When InAl3P4 in P-43m is calculated with r²SCAN, the r2SCAN electronic dielectric constant is 7.85.
We ran r²SCAN on Nb₂Ti₂Sb₂N₃ in P3̄m1, No. 164 and found that its E_f is -1.1 eV atom⁻¹.
We ran r²SCAN on Sc₄LaS₆ in Cmcm, No. 63 and found that its shear modulus G is 50 GPa and its E-modulus is 125 GPa.
We ran HSE06 on Al₂Cu₂Se₃S in C2, No. 5 and found that its E_f is -0.9 eV atom⁻¹.
We ran r²SCAN on the (310) surface of Hf2ZrSi2 in P4/mbm and found that its E_surf is 2.2 J m-2.
When ThBa₃B₂₄ in Im3̄m, No. 229 is calculated with r²SCAN, the total magnetic moment per atom is 0.0 Bohr magnetons per atom.
We ran r²SCAN on Al₅Ru₄Ni in P4/m, No. 83 and found that its bulk modulus is 209 GPa.
When the (001) surface plane of Ga₂PdRu in Pmma, No. 51 (sites: 2) is calculated with RPA, on RPBE's structures, the H adsorption energy (RPA) is -0.03 eV, the CO adsorption energy (RPA) is -0.68 eV and the RPA adsorption energy of H relative to that of CO is 0.65 eV.
We ran r²SCAN on pyrochlore Pt₂Lu₂O₇ and found that its total magnetic moment per atom is 0.0 Bohr magnetons per atom.
When A15 Fe is calculated with r²SCAN, the V/N is 12 Å3/atom. In the lab, Fe (Im-3m) shows a volume of 11.78 Å³/atom (298 K, diffraction).
When Sn₃Ac in R3̄m, No. 166 is calculated with r²SCAN, the E_f is -0.5 eV atom⁻¹.
When In₅As₄P in R3m, No. 160 is calculated with r²SCAN, the E_f is -0.4 eV atom⁻¹.
When the (001) surface plane of Tl₂Zr in P4/mmm, No. 123 is calculated with r²SCAN, the E_surf is 0.9 J m-2.
When Be₄CsAs₃ in P4/mmm, No. 123 is calculated with r2SCAN+rVV10, the V/N is 19 Å3/atom.
When interstitial H in AgCuAl2S4 in I-4 is calculated with r2SCAN, against HSE06's band edges, the donor ionization energy is 1.46 eV, the acceptor level above the VBM is 1.57 eV, the deepest defect energy level (above the VBM or below the CBM, whichever is closer) is 1.46 eV and the defect formation energy of interstitial hydrogen in the +1 charge state for EF at the top of the valence band is 0.48 eV.
We ran r²SCAN on CaSr₂BN₃ in P4/mmm, No. 123 and found that its density is 3.85 g cm⁻³ and its E_coh is 4.89 eV atom⁻¹.
When Hf3Co34Ga33 in P4/m is calculated with r²SCAN (remark: the magnetic order is undecided), the largest site-resolved magnetic moment is 0.94 μB, the Js is 0.00 T, the abs((N_↑ − N_↓)/(N_↑ + N_↓)) at EF is 0.00 % and the energy of the lowest non-ferromagnetic order relative to the ferromagnetic state is -23 meV per magnetic atom.
We ran r²SCAN on ScYO₃ in Pnma, No. 62 and found that its E_f is -3.9 eV atom⁻¹.
We ran band alignment in G0W0 (on r2SCAN's bands) on the (210) surface of MgB4 in Pnma (remark: about 1.6 eV less on a face of like energy) and found that its ionisation potential of the most stable crystal face from one-shot GW is 4.31 eV and its G0W0 electron affinity is 3.52 eV.
When Hf₂₂UMgO₂₄N₁₆ in Pm, No. 6 (gap: own, wavelength: 589, thickness: 500) is calculated with r2SCAN with independent particles and r2SCANh's gap, at long wavelengths, the n(0) (IPA) is 2.21 and the IPA birefringence Δn(0) in the static limit is 0.151.
When SiC in P3̄m1, No. 164 is calculated with r2SCAN+rVV10, the density is 3.20 g cm⁻³, the E_compound − E_competing phases is 67 meV atom⁻¹ and the E_coh is 6.52 eV atom⁻¹. Measurements on SiC (2H, P63mc) find a density of 3.214 g/cm³ (293 K). Measurements on SiC (phase not stated) find a cohesive energy of 6.34 eV per atom (bulk 3D crystal).
We ran r²SCAN on HgMgSrAs₂ in P3m1, No. 156 and found that its E_f is -0.9 eV atom⁻¹.
We ran r²SCAN on the (001) surface plane of Sr₁₁As₆O₂ in P4̄m2, No. 115 and found that its E_surf is 0.5 J m-2.
We ran r2SCAN+U on WNbO₅ in C2/m, No. 12 and found that its calculated bandgap is 1.3 eV.
We ran r2SCAN+rVV10 on the (112̄0) surface plane of TlSbO₃ in R3m, No. 160 and found that its E_surf is 1.2 J m-2.
When Ti₂La₂O₇ in P2₁, No. 4 is calculated with r2SCAN+U, the bulk modulus is 150 GPa.
When the (110) surface plane of fluorite-type Al₂Au is calculated with r²SCAN, the work function Φ is 4.6 eV.
When CuNb₄C₃Sb in P3m1, No. 156 is calculated with r²SCAN, the calculated bandgap is 0.0 eV.
When the (100) surface plane of rock-salt LaO in Fm3̄m, No. 225 is calculated with r2SCAN+rVV10, the work function Φ is 2.7 eV.
We ran r²SCAN on ZnB2O4 in I-42d and found that its density is 3.93 g cm⁻³, its E_compound − E_competing phases is 49 meV atom⁻¹ and its E_coh is 5.91 eV atom⁻¹. As measured, ZnB2O4 (phase not stated) has a density of 4.2 g/cm³ (single crystal).
When In₂Ba₂Si₃O₁₀S in Pca2₁, No. 29 is calculated with r²SCAN, the bulk modulus is 90 GPa.
When the (100) surface plane of IrCoP₄ in P2₁, No. 4 (treated as non-magnetic) is calculated with r²SCAN, the ionization potential is 5.3 eV.